First-principles data

trigonal Ge2As2Te5 [P-3m1], +1.6% biaxial strain in the (0001) plane by rev-vdW-DF2 → volume 28 Å³/atom
tetragonal barium titanium oxide [P4mm], +0.75% biaxial strain in the (001) plane by DFT (PBEsol) → volume 13 Å³/atom; vs expt.: unstrained BaTiO3 (P4mm): volume 12.86 Å³/atom (diffraction)
orthorhombic Ti3ZrO8 [C222], +1.5% uniaxial strain along [010] by DFT (PBE) → volume 12 Å³/atom
rhombohedral AlYSe3 [R32] by DFT (PBEsol) → volume 24 Å³/atom
monoclinic Ir2CoHfSi4 [Pm] by DFT (PBE) → volume 15 Å³/atom
cubic Au8S [F-43m], at 2 GPa by SevenNet-l3i5 (machine-learned potential) → volume 20 Å³/atom
NiAs-type TiTe [P63/mmc] by MACE-MPA-0 (machine-learned potential) → volume 21 Å³/atom; vs expt.: volume 20.34 Å³/atom (diffraction)
orthorhombic Sn8ZnNi [C222], +0.75% biaxial strain in the (100) plane by PET-MAD-S 1.6 (machine-learned potential) → volume 24 Å³/atom
rhombohedral WSTe [R3m] by r2SCAN+rVV10 → volume 22 Å³/atom
hexagonal SnAgAu2 [P-6m2] by PET-OMAD-S (machine-learned potential) → volume 21 Å³/atom
orthorhombic CSi15 [Amm2] by DFT (PBEsol) → volume 19 Å³/atom
tetragonal SrRuO3 (SRO) [I4/mcm] by DFT (PBEsol) → volume 12 Å³/atom; vs expt.: SrRuO3 (Pnma): volume 12.08 Å³/atom (diffraction)
tetragonal Ag2SrAs2 [P4/nmm] by DFT (PBEsol) → volume 22 Å³/atom
monoclinic P4S5 (tetraphosphorus pentasulfide) [P2_1/m], +0.75% uniaxial strain along [001] by rev-vdW-DF2 → volume 23 Å³/atom; vs expt.: unstrained P4S5 (P21/m): volume 23.20 Å³/atom (diffraction)
orthorhombic GeSi5C2 [Pmm2], +1% biaxial strain in the (001) plane by PET-OMAD-S (machine-learned potential) → volume 15 Å³/atom
3C-germanium carbide, +2% biaxial strain in the (001) plane by PET-OMat-S (machine-learned potential) → volume 13 Å³/atom
orthorhombic Zn9Cd [Amm2], +1.5% biaxial strain in the (001) plane by DFT (PBEsol) → volume 15 Å³/atom
trigonal CuCdO2 [P3m1], +1.6% uniaxial strain along [0001] by DFT-LDA (remark: doubtful) → volume 13 Å³/atom
trigonal NbTa2Si3C6 [P3m1] by DFT (PBE) → volume 12 Å³/atom
orthorhombic PdTiSi2 [Pmc2_1], +2% biaxial strain in the (010) plane by PET-MAD-S 1.6 (machine-learned potential) → volume 15 Å³/atom
tetragonal NbN (niobium mononitride) [I4_1md] by DFT-LDA → volume 11 Å³/atom; vs expt.: NbN (Fm-3m): volume 10.50 Å³/atom (diffraction)
tetragonal NbP (niobium phosphide) [I4_1md], -3% uniaxial strain along [110] by DFT (PBEsol) → volume 15 Å³/atom
monoclinic MoAs2 (molybdenum diarsenide) [C2/m], started as C2/m by PET-OMat-S (machine-learned potential) → volume 17 Å³/atom; vs expt.: MoAs2 (C2): volume 16.77 Å³/atom (diffraction)
cubic perovskite lead hafnate, at 4 GPa by SevenNet-l3i5 (machine-learned potential) → volume 14 Å³/atom; vs expt.: PbHfO3 (Pbam) at ambient pressure: volume 14.12 Å³/atom (diffraction)